Simulation summary

Ti₃Co₄Al [Fmmm] | r2SCAN+rVV10 | magnetic moment per atom 0.37 Bohr magnetons per atom
LaPd₈Cu₄ [C2/m], neutral Pd self-interstitial, supercell size: 26 atoms, reference: pure elements | PET-OMat-S (machine-learned potential) | formation enthalpy 2.10 eV
In₂AsSb [C2/m] | MS-PBEl | electronic density of states near the Fermi level (within about 0.2 eV) 0.535 states/eV per atom
CoPt₅ [P4/mmm], (110) surface plane, slab thickness = 7.7 Å | DFT (PBEsol) | magnetic moment per atom 0.49 Bohr magnetons per atom
Ag₈In₃ [C2/m], (100) surface plane, slab thickness = 13.5 Å | HSE06 hybrid DFT | WF 4.03 eV
TiMnRhGe [F4̄3m], (110) surface plane, slab thickness = 12.6 Å | DFT (PBEsol) | magnetic moment per atom 0.21 Bohr magnetons per atom
Mo2CoB2 [Immm] | r2SCAN+rVV10 | ΔHf -0.48 eV per atom
Co₇Ga [Fm3̄m], Si on the Ga site, site fraction 1/4 | DFT (PBEsol) | electronic density of states near the Fermi level (within about 0.4 eV) 1.384 states/eV per atom | spin polarization ratio near the Fermi energy -50.87 % | maximum local spin moment 1.519 Bohr magnetons
V₅Se₂S₂ [C2/m] | DFT-LDA | electronic density of states near the Fermi level (within about 0.4 eV) 0.717 states/eV per atom
MgPtO3 [R3c] | r2SCAN meta-GGA | direction-averaged hole mass mh (harmonic mean) 1.710 m₀
Ti4SiC2S [P-6m2], (11-20) surface, 6.2 Å film | DFT-LDA | WF 3.55 eV
potarite (PdHg) [P4/mmm] | r2SCAN meta-GGA | unit-cell edge length a 3.050 Å | unit-cell edge length c 3.801 Å | density ρ 14.41 g cm⁻³ | ⟨dNN⟩ 2.875 Å | average distance from Pd to its 12 nearest neighbors 2.933 Å; vs measured: a = 3.027, c = 3.697 Å (296 K, powder XRD), density 15.09 g/cm³ (potarite, tetragonal, from X-ray cell)
BeHg₂Te₃ [Cmc2₁], (100) surface plane, slab thickness = 19.6 Å | HSE06 hybrid DFT | E_surf 0.11 J/m²
chalcopyrite AgGaS2 [I-42d], (110) surface, 12.0 Å film | DFT-LDA | VBM depth below vacuum 6.17 eV
MgV2O4 [Imma], Sb substituting for Mg, 1 in 4 | BEEF-vdW | electronic density of states near the Fermi level (within about 0.4 eV) 0.385 states/eV per atom | spin polarization ratio near the Fermi energy 98.48 % | total spin magnetic moment of the cell 17 Bohr magnetons | maximum local spin moment 2.136 Bohr magnetons
Ru₅Pt₃Al₈ [Pm3̄m] | DFT (PBEsol) | Poisson's ratio (Hill) 0.266 | polycrystalline longitudinal sound velocity 6.151 km s⁻¹ | transverse acoustic velocity vT in polycrystalline form 3.476 km s⁻¹ | θD from the mean sound velocity 484.9 K
BeP2 [C2/c], Sb substituting for P (site 2 of 5), 6.25% Sb | HSE06 hybrid DFT | computed width of the largest electronic gap close to EF 1.391 eV | computed energy separation between the highest filled and lowest empty states 1.391 eV
Cs₃H₂F [I4/mmm] | HSE06 hybrid DFT | computed minimum direct energy gap 3.655 eV
BaLaAgS₃ [Cmcm] | RS-DDH | computed width of the largest electronic gap close to EF 3.038 eV | computed energy separation between the highest filled and lowest empty states 3.038 eV
MgZnVO₄ [Imma] | DFT (PBEsol) | computed E_gap 0.00 eV
BeHg₃S₄ [P4̄3m] | HSE12 | computed E_gap 1.69 eV
BaAg₂SiSe₂Te₂ [C2], (100) surface plane, slab thickness = 3.7 Å | DFT (PBEsol) | computed minimum direct energy gap 1.941 eV
Ti₂V₄W₃ [P3̄m1], (0001) surface plane, slab thickness = 8.0 Å | DFT (PBEsol) | electronic density of states near the Fermi level (within about 0.2 eV) 1.280 states/eV per atom
Ga3Al4P6Sb [R3m], neutral P vacancy (site 2 of 6), 42-atom cell, from the pure elements | PET-OMat-S (machine-learned potential) | formation enthalpy 3.88 eV